{"compound": "HfSi₄C₅", "space_group": "P3m1", "method": "DFT-PBEsol", "hole mass (harmonic mean over directions) [m_e]": 0.710}
{"compound": "In2Al3P4As", "space_group": "R3m", "method": "DFT-PBEsol", "volume [Å³/atom]": 23}
{"compound": "Al₄As₃Sb", "space_group": "R3m", "method": "DFT-PBE", "volume [Å³/atom]": 25}
{"compound": "Au₃Ag₂Cu₂Al₂", "space_group": "P3m1", "system": "P = 1.5 GPa", "method": "DFT-PBEsol", "volume [Å³/atom]": 15}
{"compound": "RuCoPtIr", "space_group": "P4mm", "method": "DFT-PBEsol", "density of states within about 0.2 eV of the Fermi level [states/eV per atom]": 1.143, "mean Fermi velocity [10⁵ m/s]": 3.645, "spin polarisation near the Fermi level [%]": -27.29, "largest spin moment on one atom [μB]": 1.443}
{"compound": "VFe₃N", "space_group": "P4/mmm", "system": "(110) in-plane biaxial strain of -1.5%", "method": "DFT (LDA)", "remark": "doubtful", "energy relative to the unstrained cell [meV/atom]": 8.310, "mean in-plane stress, positive in tension [GPa]": -9.038}
{"compound": "CuZnO₂", "space_group": "R3̄m", "method": "SevenNet-l3i5 (machine-learned potential)", "remark": "without LO-TO splitting", "highest zone-center phonon [cm-1]": 435}
{"compound": "KRbMn₂F₆", "space_group": "Fm3̄m", "method": "DFT-HSE06", "magnetic moment [μB/atom]": 0.0}
{"compound": "ScTiO₃", "space_group": "R3̄c", "method": "DFT-PBEsol", "density [g/cm³]": 4.378, "mean distance to the nearest neighbour [Å]": 2.001, "lattice constant a [Å]": 5.365, "lattice constant c [Å]": 12.85, "mean distance from the Ti site to its 6 nearest neighbours [Å]": 1.994}
{"compound": "InAlN₂", "space_group": "P3m1", "method": "PW91", "volume [Å³/atom]": 13}
{"compound": "HfSiO₄", "space_group": "P3̄m1", "method": "HSE06@PBE", "calculated smallest direct gap [eV]": 5.470}
{"compound": "TiW", "space_group": "Pm3̄m", "system": "[111] axis strained uniaxially by -2.4%", "method": "DFT-PBE", "lowest optical phonon at the zone centre (negative if imaginary) [cm⁻¹]": 238.8}
{"compound": "NaS", "space_group": "Pm-3m", "method": "DFT-PBEsol", "density [g/cm³]": 2.442, "mean distance to the nearest neighbour [Å]": 2.897, "lattice constant a [Å]": 3.345, "shortest distance from Na to another atom [Å]": 2.897, "expt.": "NaS (α, Na2O2 type, P-62m): density = 2.01 g/cm³"}
{"compound": "TaSiC2", "space_group": "P3m1", "system": "+4.5% biaxial strain in the (0001) plane", "method": "DFT (LDA)", "density of states within about 0.2 eV of the Fermi level [states/eV per atom]": 0.503, "mean Fermi velocity [10⁵ m/s]": 3.403}
{"compound": "TiWO₅", "space_group": "I4mm", "method": "DFT-PBE", "remark": "doubtful", "hole mass (harmonic mean over directions) [m_e]": 1.415}
{"compound": "Te-I", "method": "DFT-PBEsol", "lowest optical phonon at the zone centre (negative if imaginary) [cm⁻¹]": 80.02}
{"compound": "InGa₅Al₂Te₈", "space_group": "P3m1", "method": "PET-OMAD-S+D3(BJ) (machine-learned potential)", "lowest optical phonon at the zone centre (negative if imaginary) [cm⁻¹]": 14.62}
{"compound": "SnSb₂O₆", "space_group": "R3", "system": "[112̄0] axis strained uniaxially by +1.5%", "method": "PBE+D3(BJ)", "volume [Å³/atom]": 15}
{"compound": "RuO₂", "space_group": "P4₂/mnm", "method": "DFT-PBE", "lattice constant a [Å]": 4.524, "lattice constant c [Å]": 3.121, "density [g/cm³]": 6.918, "mean distance to the nearest neighbour [Å]": 1.956, "shortest distance from O to its first shell of neighbours [Å]": 1.956, "longest distance from O to its first shell of neighbours [Å]": 1.995, "expt.": "a = 4.49, c = 3.11 Å (tetragonal), density = 6.97 g/cm³ (rutile)"}
{"compound": "CdMnO₂", "space_group": "C2/m", "system": "+1.6% axial strain along [100] at fixed cross-section", "method": "PBE+U", "remark": "doubtful", "energy relative to the unstrained cell [meV/atom]": 2.085, "uniaxial stress, positive in tension [GPa]": 3.322}
{"compound": "TaSe₂", "system": "free-standing 2D crystal", "method": "optB86b-vdW", "remark": "without LO-TO splitting", "highest zone-center phonon [cm-1]": 264}
{"compound": "h-BN", "space_group": "P6₃/mmc", "system": "+3% axial strain along [11̄00] at fixed cross-section", "method": "GW (G0W0 from PBE)", "calculated band gap [eV]": 4.9, "expt.": "unstrained BN (hexagonal, P63/mmc): band gap = 5.97 eV (single crystal)"}
{"compound": "Ga₆InN₇", "space_group": "R3̄m", "system": "cell parameters taken from Sc₆InN₇", "method": "DFT-PBEsol", "remark": "doubtful", "density of states within about 0.4 eV of the Fermi level [states/eV per atom]": 0.093}
{"compound": "B₆N₅P", "space_group": "R32", "method": "rev-vdW-DF2", "formation energy [eV/atom]": -0.9}
{"compound": "Li₂SnF₆", "space_group": "P3̄1m", "system": "[112̄0] axis strained uniaxially by +1%", "method": "SevenNet-0 (machine-learned potential)", "energy relative to the unstrained cell [meV/atom]": 0.258, "uniaxial stress, positive in tension [GPa]": 0.724}
{"compound": "Sn₂GeSiO₈", "space_group": "Cmm2", "system": "[001] axis strained uniaxially by -1.5%", "method": "rSCAN", "calculated smallest direct gap [eV]": 2.292}
{"compound": "wurtzite InSb", "space_group": "P63mc", "system": "+1.5% uniaxial strain along [1-100]", "method": "DFT-r2SCAN", "remark": "without LO-TO splitting", "highest zone-center phonon [cm-1]": 174, "expt.": "unstrained InSb (zinc blende, F-43m): highest zone-centre phonon = 180 cm⁻¹ (Raman spectroscopy)"}
{"compound": "Ni₂Mn₂O₇", "space_group": "Fd3̄m", "method": "PBE+U", "formation energy [eV/atom]": -1.2}
{"compound": "PbMgSeTe", "space_group": "P3m1", "method": "PET-OMAD-S (machine-learned potential)", "elastic constant C11 [GPa]": 42.40, "elastic constant C12 [GPa]": 21.74, "elastic constant C13 [GPa]": 18.41, "elastic constant C33 [GPa]": 46.71, "elastic constant C44 [GPa]": -16.73}
{"compound": "HfZr₃O₈", "space_group": "P4̄2m", "method": "DFT-PBEsol", "calculated smallest direct gap [eV]": 4.231}
{"compound": "SnSi₂", "space_group": "I4/mmm", "system": "(110) in-plane biaxial strain of -1.5%", "method": "DFT-PBEsol", "lattice constant a [Å]": 3.315, "lattice constant c [Å]": 10.02, "density [g/cm³]": 5.277, "mean distance to the nearest neighbour [Å]": 2.648, "shortest distance from Si to its first shell of neighbours [Å]": 2.493, "longest distance from Si to its first shell of neighbours [Å]": 2.534}
{"compound": "AlGa₃O₆", "space_group": "R3", "method": "GFN1-xTB (tight binding)", "volume [Å³/atom]": 10}